Compound & Symmetry & Case & Theory & Remark & Result & measured \\
\hline
tetragonal ZrFeSi & P4/nmm, no. 129 & with the lattice vectors of LuFeSi & PBEsol & - & second-order elastic constant C$_{33}$ 185.7 GPa; second-order elastic constant C$_{44}$ 58.20 GPa; Poisson's ratio (Voigt–Reuss–Hill average) 0.217; isotropic aggregate V$_P$ 5.845 km s⁻¹; isotropic aggregate V$_S$ 3.514 km s⁻¹; Debye temperature from elastic constants 457.7 K & - \\
monoclinic Fe$_2$CoNiB$_4$ & Cm, no. 8 & - & TM & - & net magnetization 0.2 μB per atom & - \\
TiSn4S8Se2 & C2/m & - & HSE06+D3(BJ) & - & calculated minimum direct band gap 1.474 eV & - \\
orthorhombic RuPd$_3$Ir$_2$Si$_3$ & Imm2, no. 44 & - & HSE12s+SOC & doubtful: it includes the strain energy of another functional's geometry & ΔE vs. Amm2 order -0.034 meV per atom & - \\
monoclinic La$_4$GeAsTe$_2$ & P2/m, no. 10 & +1% biaxial strain in (010), no Poisson relaxation & r2SCAN & - & avg. NN distance r$_{NN}$ 3.149 angstrom; shortest Te nearest-neighbour distance 3.323 angstrom; first-shell Te bond distance (max.) 3.362 angstrom & - \\
rhombohedral ordered Ge$_{1.5}$Si$_{1.5}$N$_4$ & R3, no. 146 & uniaxially strained by +3% along [0001], zero transverse strain & r2SCAN & doubtful & hole effective mass m$_h$* harmonically averaged over directions 1.350 m_e & - \\
tetragonal AuAlGeSe$_4$ & I$\bar{4}$, no. 82 & - & HSEsol & - & calculated minimum direct band gap 1.872 eV; hole effective mass m$_h$* harmonically averaged over directions 0.307 m_e & - \\
tetragonal Pd$_2$AgSn & P4/mmm, no. 123 & - & RPA@r2SCAN & doubtful: it includes the strain energy of another functional's geometry & enthalpy of formation -0.4 eV atom⁻¹ & - \\
cubic ScHfGa$_4$ & F$\bar{4}$3m, no. 216 & with the lattice vectors of ScHfAl$_4$ & HISS+SOC & - & calculated VBM–CBM gap 0.0 eV & - \\
tetragonal PbZnTe$_2$ & P4/mmm, no. 123 & - & LAK & - & near-Fermi-level density of states (DOS, window half-width ≈ 0.2 eV) 0.288 states/eV per atom & - \\
orthorhombic C$_{12}$H$_{14}$Ru & P2$_1$2$_1$2$_1$, no. 19 & at a pressure of 4.5 GPa & rev-vdW-DF2 & - & calculated minimum direct band gap 2.866 eV & - \\
Ca2FeMoO6 & Fm-3m, No. 225 & - & PBEsol & - & near-Fermi-level density of states (DOS, window half-width ≈ 0.2 eV) 0.198 states/eV per atom; spin polarisation near the Fermi level -58.26 %; maximum local spin moment 3.679 Bohr magnetons & Ca2FeMoO6 (P21/c): ordered moment 4 μB (for Fe, neutron diffraction) \\